LDA gives Ti2GaZn3 (R-3m) a calculated band gap of 0.00 eV.
r²SCAN gives GaInAs$_{2}$ (P3m1) (superlattice with a 3 + 3 repeat) a density of 5.420 g/cm³, a mean distance to the nearest neighbour of 2.523 Å, a lattice constant a of 4.150 Å, a lattice constant c of 20.61 Å, a mean distance from In to its 4 nearest neighbours of 2.602 Å and a mean distance from Ga to its 4 nearest neighbours of 2.507 Å.
PET-OMat-S (machine-learned potential) gives LaZr2Pd2 (I4/mmm) a volume of 23.8 Å³/atom.
r²SCAN gives PbSeS (P2/m) (superlattice with a 1 + 1 repeat) a median energy of the optical transitions of 3.666 eV.
LDA gives Co$_{3}$Nb$_{2}$Si Laves phase a density of states within about 0.4 eV of the Fermi level of 1.144 states/eV per atom.
In the lab, PtSi (Pnma) shows a volume of 14.95 Å³/atom (diffraction). HSEsol predicts that orthorhombic PtSi (Pnma) has a volume of 14.6 Å³/atom.
TPSS gives InTlHf$_{2}$Sc$_{4}$ (P4/mmm) (superlattice with a 1 + 1 repeat) (remark: doubtful: it includes the strain energy of another functional's geometry) a formation energy of -0.19 eV/atom.
HSE12s predicts that ZnFrAs (P-6m2) has a volume of 32.2 Å³/atom.
OFR2 gives Ag2AlGaO4 (P-3m1) (1 + 1 superlattice) a volume of 11.4 Å³/atom.
LDA predicts that Ru$_{2}$MoTaSi$_{2}$ (Pmm2) (superlattice with a 2 + 2 repeat) (remark: doubtful: it includes the strain energy of another functional's geometry) has a formation energy of -0.45 eV/atom.
HISS+SOC gives a two-dimensional structure of Co$_{2}$AsTe$_{2}$ a density of states within about 0.2 eV of the Fermi level of 0.149 states/eV per atom.
r²SCAN predicts that AgTi$_{3}$ (Pm-3n) has a density of 6.227 g/cm³, a mean distance to the nearest neighbour of 2.635 Å, a lattice constant a of 5.119 Å and a mean distance from Ag to its 12 nearest neighbours of 2.861 Å.
r²SCAN gives AuPdVTa$_{5}$ (Pmm2) (superlattice with a 1 + 1 repeat) a calculated band gap of 0.00 eV.
r²SCAN gives In$_{2}$Mg$_{4}$CaSrO$_{2}$ (P4/mmm) (superlattice with a 2 + 2 repeat) a volume of 19.6 Å³/atom.
MACE-MPA-0 (machine-learned potential) gives SnZrO$_{4}$ (Cmmm) (superlattice with a 1 + 1 repeat) a volume of 13.0 Å³/atom.
PET-OMat-S (machine-learned potential) gives TiCoB3 (Cmcm) a bulk modulus of 263 GPa.
GGA-PBEsol predicts that Mg2Y3Zn (P-3m1) has a formation energy of -0.16 eV/atom.
Experiment gives VO2 (Pnma) a = 9.446 Å (quoted from Muller and Joubert, on the paper's own axes) and a density of 4 g/cm³ (paramontroseite, orthorhombic). r²SCAN gives paramontroseite VO2 (Pnma) a lattice constant a of 9.288 Å, a lattice constant b of 2.835 Å, a lattice constant c of 4.807 Å, a density of 4.353 g/cm³, a mean distance to the nearest neighbour of 1.845 Å and a mean distance from V to its 6 nearest neighbours of 1.929 Å.
HSE06+D3(BJ) predicts that a two-dimensional structure of BiHfTe has a density of states within about 0.2 eV of the Fermi level of 0.357 states/eV per atom.
r²SCAN predicts that Nb$_{2}$ZrHf (Cmm2) has a density of states within about 0.4 eV of the Fermi level of 1.383 states/eV per atom.
PBEsol+D3(BJ) predicts that InMg$_{2}$CaO (P4/mmm) has a density of states within about 0.4 eV of the Fermi level of 0.316 states/eV per atom.
r²SCAN predicts that BaMg2CuIn (I4mm) has a calculated band gap of 0.00 eV.
r²SCAN gives PbPt$_{2}$Y (P6$_{3}$/mmc) a lattice constant a of 4.639 Å, a lattice constant c of 9.046 Å, a density of 13.52 g/cm³, a mean distance to the nearest neighbour of 2.865 Å and a mean distance from Pb to its 6 nearest neighbours of 2.811 Å.
r²SCAN+rVV10 predicts that K2Al2SeS3 (Cm) has a calculated band gap of 2.44 eV.